{"formula": "Al4Fe4Sr3", "sg": "I-43m, no. 217", "xc": "PBE", "largest local spin magnetic moment μ_spin [μ_B]": 1.890}
{"formula": "FeInBa3O6", "sg": "R-3c, no. 167", "xc": "PBE+U", "largest local spin magnetic moment μ_spin [μ_B]": 4.250}
{"formula": "CoK6O4", "sg": "P63mc, no. 186", "xc": "r²SCAN", "largest local spin magnetic moment μ_spin [μ_B]": 2.550}
{"formula": "TaFeO4", "sg": "P21/c, no. 14", "expt.": "TaFeO4 (P42/mnm): ordered moment 2.96 μB (for Fe, 77 K)", "xc": "HSE06", "remark": "not the ground state", "largest local spin magnetic moment μ_spin [μ_B]": 4.260}
{"formula": "InSbNi2O6", "sg": "R3, no. 146", "case": "+1% (0001) biaxial strain", "expt.": "InSbNi2O6 (R3): ordered moment 1.89 μB (for Ni, at 1.7 K, by neutron diffraction, on a powder)", "xc": "PBEsol", "largest local spin magnetic moment μ_spin [μ_B]": 1.393, "E_strained − E_unstrained [meV per atom]": 1.905, "half-trace of the in-plane stress tensor (compression negative) [GPa]": 2.800}
{"formula": "SnMnIn2Te4", "sg": "I-42m, no. 121", "case": "+1.6% (001) biaxial strain", "xc": "PBE", "largest local spin magnetic moment μ_spin [μ_B]": 3.950}
{"formula": "CrV4Zr9", "sg": "P63/mmc, no. 194", "xc": "PBE", "largest local spin magnetic moment μ_spin [μ_B]": 0.000}
{"formula": "AgMn3N", "sg": "P-4m2, no. 115", "expt.": "AgMn3N (Pm-3m): ordered moment 3.1 μB (for Mn)", "xc": "HSE03", "largest local spin magnetic moment μ_spin [μ_B]": 3.353}
{"formula": "Mn5Sn3Ge4", "sg": "I4mm", "xc": "PBE", "largest local spin magnetic moment μ_spin [μ_B]": 2.400}
{"formula": "NiMnCl4", "sg": "Cmmm, no. 65", "case": "strained +0.75% in shear between [001] and [010]", "xc": "HSE06", "largest local spin magnetic moment μ_spin [μ_B]": 4.528}
{"formula": "Fe2Co4CdSi", "sg": "R-3m", "xc": "PBEsol", "largest local spin magnetic moment μ_spin [μ_B]": 2.734}
{"formula": "L10 PdMn", "case": "strained +1.8% in shear between [100] and [001]", "expt.": "unstrained PdMn (CuAuI type, P4/mmm): ordered moment 4.4 μB (for Mn, 298 K, neutron diffraction)", "xc": "LAK", "largest local spin magnetic moment μ_spin [μ_B]": 4.116}
{"formula": "Li8VO6", "sg": "R-3", "xc": "LDA", "largest local spin magnetic moment μ_spin [μ_B]": 0.853}
{"formula": "AlCr2F9", "sg": "Cmcm, no. 63", "xc": "r²SCAN", "largest local spin magnetic moment μ_spin [μ_B]": 2.840}
{"formula": "MoNi6Ba4O16", "sg": "Fmm2, no. 42", "xc": "r²SCAN", "largest local spin magnetic moment μ_spin [μ_B]": 1.810}
{"formula": "VMn2Rb3O8", "sg": "P-3m1, no. 164", "xc": "PBE+U", "largest local spin magnetic moment μ_spin [μ_B]": 2.990}